ordered Ba0.5Sr0.5Cd0.5Hg1.5 [R3m, #160] by GGA-PBEsol → E_f -0.42 eV atom⁻¹
GaIrRhZn [F-43m, #216], (110) face, 8.5 Å film by r2SCAN+SOC (remark: doubtful) → DOS within ~0.2 eV of EF 0.504 states/eV per atom
AuNaTe [P63/mmc, #194], substitutional Zn on the Au site (ZnAu), 1 in 8 by GGA-PBEsol (remark: doubtful) → substitutional energy 0.43 eV
CoMn2Si [Pmmm, #47], substitutional Ni on the Si site (NiSi), 1 in 8 by MACE-MPA-0 (machine-learned potential) → substitutional energy 1.73 eV
BCo3 [Pnma, #62], (100) face, 12.7 Å film by r²SCAN → DOS within ~0.2 eV of EF 0.763 states/eV per atom, spin polarization near the Fermi level -49.92 %, largest atomic spin magnetic moment 1.929 μ_B
Ru4Si3Ti [Pmmm, #47] by mBEEF → E_f -0.79 eV atom⁻¹
MnB [Cmcm] by GGA-PBEsol → DOS within ~0.2 eV of EF 0.622 states/eV per atom, average Fermi velocity 2.706 10⁵ m/s, spin polarization near the Fermi level 17.98 %, largest atomic spin magnetic moment 1.661 μ_B
CaMoO4 [I41/amd, #141], (110) face, 10.4 Å film by MS1 → calculated minimum direct band gap 4.129 eV [experiment: bulk CaMoO4 (tetragonal scheelite, I41/a): band gap = 4.5 eV (single crystal, optical absorption)]